DFT results

Crystal  Theory  Mean atomic volume [Å³/atom]  observed
baddeleyite (zirconium dioxide)  PET-OMat-S (machine-learned potential)  12.0  volume 11.70 Å³/atom (diffraction)